Calculated properties

Task: estimate the r2SCAN result for Rb₄K₃F₈ (C2/m, monoclinic).
Answer: electrons per atom (filled shells, Rb 4p) 5.9, band centre from the Fermi level (filled shells, Rb 4p) -7.15 eV, electrons per atom (filled shells, K 3p) 6.0, band centre from the Fermi level (filled shells, K 3p) -10.11 eV, electrons per atom (filled shells, F 2p) 5.8 and band centre from the Fermi level (filled shells, F 2p) -0.58 eV

Task: estimate the r2SCAN+rVV10 result for RbLiNpBr₆ (P3̄1c, trigonal).
Answer: volume 35.9 Å³ per atom

Q: What does r2SCAN give for Cu₂AuSi (Pnma, orthorhombic)?
A: The states at the Fermi level is 0.35 per eV per atom.

Task: estimate the r2SCAN result for Sc₈GeSe₄S₃ (R3̄m, rhombohedral).
Answer: states at the Fermi level per eV per atom of its element (Sc 3d) 0.79, states at the Fermi level per eV per atom of its element (Ge 4s) 0.005, states at the Fermi level per eV per atom of its element (Ge 4p) 0.086, states at the Fermi level per eV per atom of its element (Se 4p) 0.069 and states at the Fermi level per eV per atom of its element (S 3p) 0.037

When TlBiP2S7 (P21/c) is measured, the volume is 24.09 Å³/atom (273 K, diffraction).
Q: What does r2SCAN give for TlBiP₂S₇ (P2₁/c, monoclinic)?
A: The volume is 25.1 Å³ per atom.

Task: estimate the r2SCAN shifted to the HSE06 gap result for CsNaZn₃O₄ (Cm, monoclinic).
Answer: onset of direct absorption at 1 per μm 3.17 eV, theoretical onset above band gap 0.03 eV, onset of direct absorption at 10 per μm 4.16 eV, direct absorption at 589 nm 0.00 per μm and efficiency of an ideal solar cell 0.5 μm thick by direct absorption 3.0 %

Task: estimate the r2SCAN result for Sr5In4 (C2/m).
Answer: interband ε2 (3 eV) 6.0 and interband ε2 (5 eV) 4.4

Q: What does r2SCAN give for ZnTiN2 (I-42d)?
A: The shear modulus is 63.2 GPa, the Young's modulus is 169 GPa, the Poisson ratio is 0.34, the density is 4.91 g/cm³, the hydrostatic bulk modulus is 172 GPa and the universal anisotropy index is 0.69.

Q: What does r2SCAN give for Ti₄InSiN₂ (P6̄m2, hexagonal)?
A: The reflectance (450 nm) is 48 %, the reflectance (550 nm) is 53 %, the reflectance (633 nm) is 52 % and the reflectance (650 nm) is 52 %.

Q: What does r2SCAN give for Ta₂Rh₃Pt₃ (Pmmm, orthorhombic)?
A: The elastic constant (C44) is 170 GPa, the elastic constant (C55) is 171 GPa and the elastic constant (C66) is 167 GPa.

Task: estimate the r2SCAN result for YIrBi (P6̄2m, hexagonal).
Answer: plasma frequency 2.25 eV, rms Fermi velocity 2.76 ×10⁵ m/s, resistivity times mean free path 33.0 ×10⁻¹⁶ Ω m², lowest plasma frequency 1.67 eV, highest plasma frequency 3.09 eV and resistivity times mean free path along best axis 18.2 ×10⁻¹⁶ Ω m²

Q: What does r2SCAN give for NaTlSnF₆ (P312, trigonal)?
A: The distance to the next valence band is 1.75 eV.

Task: estimate the r2SCAN result for La₆Rh₃Au (P2₁/m, monoclinic) (remark: metallic, and in good metals electrons carry most of the heat).
Answer: bulk over shear modulus 3.56, longitudinal sound speed 2.91 km/s, transverse sound speed 1.32 km/s, mean sound speed 1.48 km/s, Debye temperature 143 K and minimum lattice thermal conductivity 0.32 W/(m K)

Task: estimate the r2SCAN+U+rVV10 result for Mn₃SeI₇ (P3m1, trigonal).
Answer: field gradient Vzz (Mn) -0.35 ×10²¹ V/m², field gradient's asymmetry (Mn) 0.54, quadrupole coupling size (Mn) 2.82 MHz, highest NQR line (Mn) 0.804 MHz, field gradient Vzz (Se) 6.78 ×10²¹ V/m² and field gradient's asymmetry (Se) 0.00

Q: What does r2SCAN+U give for Na2Li2NiF6 (P-31m)?
A: The quadrupole coupling size (Li) is 0.083 MHz, the highest NQR line (Li) is 0.041 MHz, the field gradient Vzz (Ni) is 0.197 ×10²¹ V/m², the field gradient's asymmetry (Ni) is 0.00, the quadrupole coupling size (Ni) is 0.773 MHz and the highest NQR line (Ni) is 0.386 MHz.

Task: estimate the r2SCAN result for Mo₈Mn (I4/mmm, tetragonal).
Answer: plasma frequency 3.76 eV, rms Fermi velocity 3.59 ×10⁵ m/s, resistivity times mean free path 14.7 ×10⁻¹⁶ Ω m², lowest plasma frequency 3.50 eV, highest plasma frequency 4.22 eV and resistivity times mean free path along best axis 11.7 ×10⁻¹⁶ Ω m²

Experimentally, SnCl4·5H2O (C2/c) has a density of 2.2 g/cm³ (monoclinic).
Q: What does r2SCAN+rVV10 give for SnCl₄·5H₂O (C2/c, monoclinic)?
A: The energy above hull is 0.0 meV/atom, the cohesive energy is 3.46 eV/atom, the density is 2.38 g/cm³ and the formation energy with spin-orbit coupling is -1.145 eV/atom.

Task: estimate the HSE06 result for Pr₃Cu₃Sb₄ (I4̄3d, cubic) (remark: 4f levels left out).
Answer: theoretical band gap 0.45 eV

Q: What does HSE06 give for SrPdP (Pmc2₁, orthorhombic)?
A: The theoretical band gap is 0.57 eV.

Q: What does r2SCAN give for Pu(TeO₃)₂ (P2₁/c, monoclinic)?
A: The mean electron effective mass is 35.00 electron masses.

Q: What does HSE06 give for antifluorite Li₆CoO₄?
A: The sizes of the largest moments within atomic spheres (Co) is 2.48 μB.

Task: estimate the r2SCAN+rVV10 result for Tl₄MgU₃Te₈ (R3̄m, rhombohedral).
Answer: magnetisation 0.17 T and spin polarisation at Fermi level 100 %

Q: What does r2SCAN+rVV10 shifted to the HSE06 gap give for CsPbPuS₃ (P2₁/m, monoclinic)?
A: The theoretical onset above band gap is 0.30 eV, the onset of direct absorption at 10 per μm is 3.39 eV, the direct absorption at 589 nm is 0.058 per μm and the efficiency of an ideal solar cell 0.5 μm thick by direct absorption is 15.4 %.

Task: estimate the r2SCAN result for MgAu4Zn2In (R-3m).
Answer: resistivity times mean free path along worst axis 10.7 ×10⁻¹⁶ Ω m²

Q: What does r2SCAN+U give for NaMnBO₃ (C2/c, monoclinic)?
A: The energy above hull is 16 meV/atom and the density is 3.51 g/cm³.

Q: What does r2SCAN give for Ru₃Ga₂Ge (Cmmm, orthorhombic)?
A: The mean Bader charge (Ru) is -0.52 e, the mean Bader charge (Ga) is 0.58 e and the mean Bader charge (Ge) is 0.38 e.

Q: What does r2SCAN with spin–orbit coupling give for NaZnZr₂F₁₁ (C2/m, monoclinic)?
A: The valence spin splitting is 0.00 meV, the valence spin splitting coefficient α is 0.00 eV Å, the conduction spin splitting is 0.00 meV and the conduction spin splitting coefficient α is 0.00 eV Å.

Task: estimate the r2SCAN result for Ag₁₅InSn₄ (P4/mmm, tetragonal).
Answer: unscreened plasma energy of free electrons 7.28 eV, least unscreened plasma energy over polarisations 6.70 eV, plasmonic quality −ε1/ε2 at 633 nm 2.5, sunlight absorbed by an opaque piece 19 %, daylight through a 10 nm film 41 % and width of hyperbolic range 0.00 eV

Q: What does r2SCAN give for V₅FeIr₄ (P4/mmm, tetragonal)?
A: The site moments (Fe) is 1.99 μB.

Q: What does r2SCAN give for MgMoIr₂ (P4/mmm, tetragonal)?
A: The states at Fermi level with spin-orbit coupling is 0.56 per eV per atom.

Q: What does r2SCAN give for Ca₂CuAu₃Ga₄ (P4̄m2, tetragonal)?
A: The permittivity at 633 nm (ε1) is -12 and the permittivity at 633 nm (ε2) is 20.

Task: estimate the r2SCAN result for Mg₂ZrZn₄ (Immm, orthorhombic).
Answer: absorption of a small sphere in water (400 to 700 nm) 13 μm²/μm³ and absorption of a small sphere in water (700 to 1350 nm) 3.8 μm²/μm³